Computed values

Within PBE+D3(BJ), monoclinic MgO₆Sn₃Zn₂ (Pm) (under biaxial strain of -0.5% in the (001) plane) is found to have a lattice constant a of 4.948 Å, a lattice constant b of 3.318 Å, a lattice constant c of 11.39 Å, a density of 5.398 g/cm³, a mean distance to the nearest neighbour of 2.031 Å and a shortest distance from O to its first shell of neighbours of 1.934 Å.
Within DFT (PBEsol), tetragonal Co₆MnPt (P4/mmm) (strained +3.38% in shear between [001] and [100]) (remark: not the ground state; doubtful) is found to have a density of states within about 0.2 eV of the Fermi level of 1.535 states/eV per atom, a spin polarisation near the Fermi level of -22.00 % and an energy relative to the unstrained cell of 5.696 meV/atom.
trigonal PtSnTe₄ (P3̄m1) was studied in LDA+SOC, where its density of states within about 0.2 eV of the Fermi level equals 0.511 states/eV per atom.
Within DFT (PBE), GaAl4BN6 (P3m1) is found to have a volume of 10.1 Å³ per atom.
Ag (Im-3m) was studied in PBE+D3(BJ)-ATM+SOC, where its mean Fermi velocity equals 13.63 10⁵ m/s, its elastic constant C11 equals 98.74 GPa, its elastic constant C12 equals 109.0 GPa and its elastic constant C44 equals 64.57 GPa.
W2SeTe3 (P-3m1) (P-3m1 order with 20% unlike pairs) was studied in PBE+D3(BJ), where its density equals 9.936 g/cm³, its mean distance to the nearest neighbour equals 2.665 Å, its lattice constant a equals 3.443 Å and its lattice constant c equals 27.01 Å.
rhombohedral AlInO₃ (R3m) (under biaxial strain of -3% in the (112̄0) plane) was studied in AM05, where its electron effective mass equals 0.27 electron masses.
cubic RhRu₃ (Pm3̄m) was studied in DFT-LDA, where its density of states within about 0.2 eV of the Fermi level equals 0.932 states/eV per atom and its mean Fermi velocity equals 6.397 10⁵ m/s.
rhombohedral indium oxide (R3̄c) (under 15 GPa) was studied in DFT (PBEsol), where its lattice constant a equals 5.410 Å, its lattice constant c equals 13.85 Å, its density equals 7.877 g/cm³ and its mean distance to the nearest neighbour equals 2.071 Å. Experiment gives In2O3 (rhombohedral, R-3c) at ambient pressure a density of 7.31 g/cm³. Experiment gives In2O3 (α, corundum, R-3c) at ambient pressure a = 5.487, c = 14.51 Å.
Within r2SCAN meta-GGA, hexagonal AsC₂ClCo₄ (P6̄m2) (under 8 GPa) is found to have a density of states within about 0.2 eV of the Fermi level of 0.375 states/eV per atom.
Within DFT (PBE), tetragonal AuScTe₂ (P4/mmm) is found to have a volume of 23.2 Å³ per atom.
monoclinic La₂NbO₈Ta (P2) (fixed Lu₂TaNbO₈ cell) was studied in vdW-DF2, where its calculated band gap equals 3.70 eV.
rhombohedral C₂TaZr (R3̄m) (strained +3.6% in shear between [0001] and [11̄00]) was studied in MACE-MPA-0 (machine-learned potential), where its energy relative to the unstrained cell equals 11.56 meV/atom and its shear stress equals 8.591 GPa.
VSe2 (R-3m) was studied in PBE+D3(BJ), where its magnetic moment equals 0.15 μB per atom.
rhombohedral Ge₂SSe (R3̄m) (under 0.5 GPa) was studied in DFT (PBE), where its lowest optical phonon at the zone centre (negative if imaginary) equals -106.3 cm⁻¹.
Within PET-MAD-S 1.6 (machine-learned potential), LuGa2AlS6 (R3) is found to have a formation energy of -1.17 eV per atom.
Within DFT (PBEsol), orthorhombic Al₃HfNi₃Zr₂ (Amm2) (under biaxial strain of +1.5% in the (001) plane) is found to have a longest distance from Al to its first shell of neighbours of 3.020 Å and a strain normal to the (001) plane of -1.329 %.
monoclinic GeO₈Ti₃ (P2) was studied in MACE-MPA-0 (machine-learned potential), where its volume equals 10.3 Å³ per atom.
Within BKS (force field), β-tridymite silica (P6₃/mmc) (under biaxial strain of +0.8% in the (101̄0) plane) is found to have a volume of 17.1 Å³ per atom. As measured, unstrained SiO2 (P63/mmc) has a volume of 15.23 Å³/atom (diffraction).
tetragonal BiS₄SbSn (I4̄m2) was studied in DFT (PBE), where its lattice constant a equals 5.663 Å, its lattice constant c equals 11.27 Å, its density equals 5.309 g/cm³ and its mean distance to the nearest neighbour equals 2.776 Å.
Within DFT (PBE), fcc cobalt is found to have a magnetic moment of 1.68 μB per atom. When it is measured, the saturation moment per atom is 1.7 μB (fcc, approximate value).
Within PBE+U, monoclinic hafnium silicate (C2) is found to have a volume of 22.1 Å³ per atom. Experiment gives HfSiO4 (I41/amd) a volume of 10.73 Å³/atom (diffraction).
Within PET-OMAD-S (machine-learned potential), monoclinic Pb₄SSeTe₂ (Cm) (remark: without LO-TO splitting) is found to have a highest zone-center phonon of 178 cm⁻¹.
monoclinic BrTa₂ (C2/m) was studied in DFT (PBEsol), where its volume equals 18.6 Å³ per atom.
tetragonal Al₅As₄Sb (I4̄m2) (under biaxial strain of -1% in the (001) plane) was studied in DFT (PBEsol), where its strain normal to the (001) plane equals 1.016 %.
Within DFT (PBE), Zn2MnSi (Fm-3m) (at 12 GPa) is found to have a magnetic moment of 0.83 μB per atom.
rhombohedral As₄In₅N (R3m) was studied in MACE-MPA-0 (machine-learned potential), where its shear modulus (Hill average) equals 19.63 GPa, its Young's modulus (Hill average) equals 53.04 GPa, its elastic constant C11 equals 87.81 GPa, its elastic constant C12 equals 47.93 GPa, its elastic constant C13 equals 38.51 GPa and its elastic constant C33 equals 108.2 GPa.
orthorhombic B₃CaMnO₇ (Cmme) was studied in r2SCAN meta-GGA, where its magnetic moment equals 0.33 μB per atom.
AuCu3Sn4 (P2/m) (+3% uniaxial strain along [100]) was studied in vdW-DF-cx (remark: doubtful: the k-mesh, or the interpolation on it, may be too coarse), where its density of states within about 0.2 eV of the Fermi level equals 0.339 states/eV per atom.
rhombohedral MgO₆Zn₅ (R3) (under biaxial strain of +1% in the (0001) plane) was studied in rigid-ion Morse (force field), where its volume equals 11.8 Å³ per atom.
Within DFT (PBEsol), zircon-type lutetium phosphate (I4₁/amd) (remark: doubtful) is found to have a hole mass (harmonic mean over directions) of 2.598 m_e.
Within GLLB-SC, monoclinic Al₂As₅BIn₂ (Cm) (under biaxial strain of -3% in the (001) plane) is found to have a calculated band gap of 0.82 eV.